Simulation summary

When a Cd-for-Sb substitution (Cd_Sb) in triclinic AuSbS₂ [P1̄] (1 in 8) is calculated with PBEsol, the substitution energy E_sub is 0.28 eV. We ran HSE06 on a Cu-for-Pd substitution (Cu_Pd) in tetragonal PdIr₉W₂ [P4/mmm] (1 in 4) and found that its substitution energy E_sub is -0.09 eV. When tetragonal Zn₂GeTe₄ [I4̄2m] is calculated with r2SCAN, the average volume per atom is 31.0 Å3/atom. When trigonal In₃RhLa₃Si₂ [P31m] is calculated with r2SCAN, the lattice parameter along the a axis is 7.471 angstrom and the cell parameter along the c axis is 4.504 angstrom. When a neutral vacancy on the Zn sublattice (V_Zn) (site 3 of 3) in monoclinic InZn₆Cu₆ [C2/m] (26-atom cell, from the pure elements) is calculated with r²SCAN+SOC (remark: doubtful: it includes the strain energy of another functional's geometry), the E_f is 0.97 eV. When tetragonal CaMoO₄ (calcium molybdate) [P4/nbm] is calculated with SCAN+rVV10, the m_e* is 1.65 m_e. We ran PBEsol on tetragonal CrCuBaAs₂ [I4̄m2] and found that its calculated band gap is 0.00 eV. When the (001) monoclinic Ni₃Si₄ surface [C2/m] (17.9 Å film) is calculated with LDA, the work function is 4.68 eV. When a Be-for-Al substitution (Be_Al) (next to 4 As) in monoclinic Al₃InAs₃Sb [Pm] (1 in 12) is calculated with r2SCAN, the lattice parameter along the a axis is 5.889 angstrom, the length of lattice vector b is 4.134 angstrom, the cell parameter along the c axis is 8.293 angstrom, the ⟨d⟩ from the doped site to its 4 NNs is 2.330 angstrom and the relative change in mean atomic volume is -1.700 %. When triclinic CuTa₂O₆ (copper(II) tantalate) [P1̄] is calculated with MACE-MPA-0 (machine-learned potential) (remark: not the ground state), the bulk modulus K is 90 GPa. When an Ag-for-Au substitution (Ag_Au) (site 3 of 4) in trigonal Ga₃Au₄Sb₃ [P3m1] (1 in 12) is calculated with MACE-MPA-0 (machine-learned potential), the substitution energy E_sub is 0.56 eV. We ran r2SCAN on the (001) scheelite-type neodymium(III) arsenate surface (8.6 Å film) and found that its surface energy is 0.83 J m-2. We ran r²SCAN+rVV10 on an Ag-for-Mo substitution (Ag_Mo) in alpha-molybdic oxide (12.5% Ag) and found that its calculated maximum bandgap in the neighbourhood of the Fermi energy is 0.225 eV and its calculated energy separation between the highest filled and lowest empty states is 0.119 eV. In the lab, undoped MoO3 (orthorhombic alpha-MoO3, Pnma) shows a band gap of 3.2 eV. We ran vdW-DF-cx on the (100) tetragonal FeRuLaSi₂ surface [I4̄m2] (4.1 Å film) and found that its DOS near E_F (about ±0.2 eV) is 0.708 states/eV per atom, its spin polarization around the Fermi energy is -21.26 % and its maximum atom-resolved spin moment is 1.439 Bohr magnetons. When a 2D form of hexagonal PtTe₂ (platinum ditelluride) [P6₃mc] (1 layer) is calculated with SG4, the conduction band minimum below the vacuum level is 3.92 eV. We ran HSE06 on RbMgSb [P4/nmm] and found that its calculated band gap is 1.64 eV.